Q: What does r2SCAN+U give for monoclinic NiTe2O5 (C2/c)?
A: The volume is 14.1 Å³/atom.
When NiTe2O5 (Pnma) is measured, the volume is 14.20 Å³/atom (diffraction).

Q: What does r2SCAN give for monoclinic NiCuP4 (P2/m) (spin-orbit: if heavy)?
A: The resistivity at 300 K of a square wire 8 nm wide in r2SCAN, with any correction for spin-orbit coupling is 26.8 μΩ cm.